| Formula | Symmetry | Theory | Result | lab value |
|---|---|---|---|---|
| cubic Laves phase cerium dialuminide | - | r²SCAN+D3 | net moment 0.35 μB/atom | - |
| MoNa<sub>3</sub>O<sub>4</sub>Cl | P4/nmm | DFT-PBEsol | lattice constant a 7.490 Å; lattice constant c 5.322 Å | a = 7.494, c = 5.341 Å (296 K, diffraction) |